Ba₃SiCl₂ in Immm by GGA-PBEsol → shear modulus (Hill average) 13.21 GPa, Young's modulus (Hill average) 33.59 GPa, Poisson's ratio (Hill average) 0.271, longitudinal speed of sound in a polycrystal 3.183 km/s, transverse speed of sound in a polycrystal 1.784 km/s, elastic Debye temperature 182.4 K
lithium niobate-type TiMgO₃ by r²SCAN → calculated widest gap near the Fermi level 3.840 eV, calculated gap between filled and empty levels 3.840 eV; vs experiment: TiMgO3 (R-3): band gap = 3.7 eV (298 K)
NbP₂(010) surface in C2/m, film 4.9 angstroms in thickness by vdW-DF3-opt2 (remark: doubtful: it includes the strain energy of another functional's geometry) → surface energy 2.1 J/m2
Ti₄Mg₂CN in P-3m1 by PET-MAD-S 1.6 (machine-learned potential) → elastic constant C44 48.74 GPa, Poisson's ratio (Hill average) 0.235, longitudinal speed of sound in a polycrystal 7.189 km/s, transverse speed of sound in a polycrystal 4.232 km/s, elastic Debye temperature 568.2 K
GeSi2C2Sn in P63mc, As substituting for Sn, 1 in 8 by r²SCAN → lattice constant a 3.491 Å, lattice constant c 17.55 Å, mean distance from the doped site to its 4 nearest neighbours 2.028 Å, change in volume per atom -0.876 %
FeTlNa₂O₄ in P2/m, Hf_Tl, 1-in-4 replacement by r²SCAN (remark: doubtful) → change in volume per atom -0.618 %
Be₈Se₇O in P3m1 by GGA-PBEsol → volume 15 Å³/atom
MgB4 in Pnma, N substituting for B (4-fold site), 1 in 32 by HSE → calculated widest gap near the Fermi level 0.815 eV, calculated gap between filled and empty levels 0.815 eV
L12 GaFe₃ by HSE03 → volume 13 Å³/atom; vs experiment: volume = 12.67 Å³/atom (diffraction)
InPtRh₂(100) surface in I4/mmm, film 8.0 angstroms in thickness by r²SCAN → density of states within about 0.2 eV of the Fermi level 1.202 states/eV per atom
NiCo₃(11-20) surface in R-3m, film 6.1 angstroms in thickness by r²SCAN → mean distance to the nearest neighbour 2.357 Å, distance between the film's outermost nuclei 4.717 Å, shortest distance between two atoms 2.326 Å
Pd4CrCu11 in Pmmm, middle pair by r²SCAN → density of states within about 0.4 eV of the Fermi level 0.388 states/eV per atom, spin polarisation near the Fermi level 26.45 %, net spin moment of the cell 7.489 μB, largest spin moment on one atom 3.458 μB, interaction energy of the pair (negative for attraction) -0.082 eV